Ti6Cu4In3Pb3 (Amm2, orthorhombic) / r²SCAN (remark: doubtful: the cell and its end members may not have kept one structure) / mixing energy relative to Ti3Cu2In3 and Ti3Cu2Pb3 in the P-62m structure -4.603 meV atom⁻¹
Ir3Co (P-6m2, hexagonal), (11-20) facet, film 4.0 angstroms in thickness / PBEsol / nearest-neighbor distance averaged over all atoms 2.426 Å / separation of the film's two opposite outermost atomic planes 2.495 Å / shortest nearest-neighbor distance 2.271 Å
NbCo3Al2 (P4/mmm, tetragonal), (110) facet, film 7.8 angstroms in thickness / HSE06 / density of states N(E) averaged over approximately EF ± 0.2 eV 0.583 states/eV per atom
Hf4GaAsN2 (P-6m2) / r²SCAN / lattice parameter along the a axis 3.310 Å / c 12.94 Å / calculated density 11.99 g/cm³ / nearest-neighbor distance averaged over all atoms 2.393 Å / shortest nearest-neighbor distance 2.258 Å
tellurium(IV) oxide (TeO2) (Fdd2, orthorhombic) / r2SCAN+rVV10 / formation enthalpy -1.10 eV per atom; vs lab value: TeO2 (P41212): formation enthalpy -323.3 kJ/mol, or -1.117 eV/atom (298 K, Barin thermochemical tables)
Sc3GaN4 (C2/m, monoclinic) / HSE06 / V/N 10.9 A^3/atom
SnSSe (C2/m, monoclinic), ultrathin sheet, 1-layer-thick film / r2SCAN+D3(BJ) / electron effective mass 0.34 mₑ
GaAl2As2Sb (Imm2), Si substituting for Ga, 1 in 9 / r²SCAN / lattice parameter along the a axis 4.117 Å / b-axis lattice constant 12.44 Å / c 5.813 Å / mean dopant-site bond length (CN = 4) 2.529 Å / atomic volume change ΔΩ/Ω0 -0.079 %
BaPtP2 (P2/m), Cu substituting for Pt, 1 in 8 / PBEsol / energy of substitution 1.73 eV
Pd4P (I4_1/a, tetragonal) / r2SCAN+SOC (remark: doubtful: it includes the strain energy of another functional's geometry) / formation enthalpy -0.41 eV per atom
CaRh2Si2 (I4/mmm, tetragonal), (100) facet, film 6.1 angstroms in thickness / rVV10 (remark: doubtful) / density of states N(E) averaged over approximately EF ± 0.2 eV 0.545 states/eV per atom
cubic perovskite SrFeO3 (Pm-3m) / PBEsol+DMFT / maximum PM-phase persistent d-shell moment 3.706 μB / largest unscreened (instantaneous) d-shell local moment 3.873 μB
MgPdF6 (R-3, rhombohedral), (10-10) facet, film 7.2 angstroms in thickness / HSE06 (remark: doubtful: it includes the strain energy of another functional's geometry) / specific surface energy 1.50 J/m^2
rhombohedral LaNiO3 / HSE06 / density of states N(E) averaged over approximately EF ± 0.4 eV 0.208 states/eV per atom
PtN2 (Pa-3), Mn substituting for Pt, 1 in 16 / r²SCAN / calculated maximum gap around the Fermi energy 0.907 eV / calculated HOMO-LUMO gap 0.907 eV
CaGa4O7 (C2/c), Ti substituting for Ga (site 2 of 2), 1 in 8 / SOGGA11 / total spin magnetic moment of the cell 0.944 μB / maximum site-projected spin moment 0.722 μB
Ta2NbCN2 (Cm, monoclinic), neutral vacant C site (next to 6 Ta), 36-atom simulation cell, with respect to the elemental phases / HSE06 (remark: doubtful: it includes the strain energy of another functional's geometry) / formation enthalpy 1.83 eV
Sc8C3NS3 (R-3m, rhombohedral), substitutional Hf on the Sc site (6-fold site), 1 out of 16 / MS1 (remark: doubtful: it includes the strain energy of another functional's geometry) / energy of substitution 0.11 eV
CaZnTeO5 (C2/c, monoclinic), (010) facet, film 9.2 angstroms in thickness / MACE-MPA-0 (machine-learned potential) / specific surface energy 1.52 J/m^2
MgHf2S4 (C2/m, monoclinic), (110) facet, film 10.2 angstroms in thickness / PBEsol / density of states N(E) averaged over approximately EF ± 0.2 eV 0.296 states/eV per atom
AcLaTl2Se4 (P2/m, monoclinic) / PBEsol / B0 39 GPa
CdZn2STe2 (Imm2, orthorhombic), (010) facet, film 12.8 angstroms in thickness / HSE06 / ionization potential (IP) 5.61 eV
Pt3Ag2, (0001) film, about 12 Å thick / LDA / calculated band-gap energy 0.00 eV
PtPd9Bi2 (P4/mmm, tetragonal) / r²SCAN / lattice parameter along the a axis 4.038 Å / c 12.10 Å
CuRhSnSe4 (Imma), Cd substituting for Rh, 1 in 4 / HSE06 (remark: doubtful) / total spin magnetic moment of the cell 0.032 μB / maximum site-projected spin moment 0.007 μB
TaPd3 (P6_3/mmc, hexagonal) / r²SCAN / density of states N(E) averaged over approximately EF ± 0.4 eV 0.432 states/eV per atom / modulus of rigidity (Hill average) 92.19 GPa / Young's modulus E in the Hill approximation 243.5 GPa / C11 389.3 GPa / C12 161.7 GPa / C13 140.1 GPa
Mo2STeSe2 (Pm, monoclinic) / r2SCAN+rVV10 / average distance from Te to its 3 nearest neighbors 2.827 Å / average distance from Se to its 3 nearest neighbors 2.572 Å
SrCaO4 (C2/m, monoclinic) / vdW-DF3-opt1 / directionally averaged hole effective mass (harmonic mean) 1.231 mₑ
YAgSe2 (P-42_1m, tetragonal), (100) facet, film 16.6 angstroms in thickness / TASK / E_vac − E_CBM 3.86 eV
Ca2La2AlGaS8 (Pm, monoclinic) / PBEsol / directionally averaged hole effective mass (harmonic mean) 0.551 mₑ
tricalcium divanadate (Ca3V2O8) (C2/m, monoclinic), substitutional Pt on the vanadium site, 1 out of 8 / r2SCAN+rVV10 / total spin magnetic moment of the cell 3 μB / maximum site-projected spin moment 0.991 μB
Sr2AuZn4Al3 (P-4m2), neutral Sr vacancy, 40-atom cell, from the pure elements / HSE06 (remark: doubtful: it includes the strain energy of another functional's geometry) / formation enthalpy 2.82 eV